Computed values

crystal & symmetry & method & compression modulus [GPa] & expt. \\
\hline
Gd2Si4CN6 & P21/c & r²SCAN & 176 & - \\
C40 tantalum disilicide & No. 181 & r²SCAN & 196 & bulk modulus = 192.5 GPa (295 K, resonant ultrasound spectroscopy) \\
CaMo$_2$O$_{10}$P$_2$ & No. 15 & r2SCAN+U & 124 & - \\
Ni2RuSe4 & P-1 & r²SCAN & 103 & - \\
UPS & No. 129 & r²SCAN & 93 & - \\
Pt$_3$NdB & No. 99 & r²SCAN & 186 & - \\
C12H14N2O3 & P-1 & r2SCAN+rVV10 & 14 & - \\
AgSr$_2$Ge$_3$ & No. 69 & r²SCAN & 54 & - \\
HfSc$_3$C$_2$Se$_2$ & No. 156 & r²SCAN & 134 & - \\
TiTe$_5$ & No. 8 & r2SCAN+rVV10 & 24 & - \\
K$_2$Mn(SO$_4$)$_2$·2H$_2$O & No. 2 & r2SCAN+U & 37 & - \\
Zn$_3$PdRh$_2$ & No. 123 & r²SCAN & 183 & - \\
IrLaAs$_2$ & No. 63 & r²SCAN & 117 & - \\
InAuBa & No. 189 & r²SCAN & 38 & - \\
Ni$_4$Co$_4$Fe & No. 139 & r²SCAN & 216 & - \\
GaInZnTe$_4$ & No. 82 & r2SCAN+rVV10 & 35 & - \\